Computed values

SCC-DFTB (tight binding) run on hexagonal diamond Si [P63/mmc], -1% biaxial strain in the (11-20) plane finished: average volume per atom = 20.1 Å³ per atom [lab value: unstrained Si (Fd-3m): volume = 20.02 Å³/atom (298 K, diffraction)]
r2SCAN run on zinc-blende MgS finished: frequency of the highest optical mode at Γ in the computed cell = 349.8 1/cm
SCAN run on La3OZn [Pm-3m, No. 221], at the lattice parameters of MgLa3O (remark: doubtful) finished: electronic DOS in a window of about ±0.2 eV centered on the Fermi energy = 0.631 states/eV per atom
PET-OMat-S+D3(BJ) (machine-learned potential) run on LiHgBr3 [C2/m] finished: average volume per atom = 28.8 Å³ per atom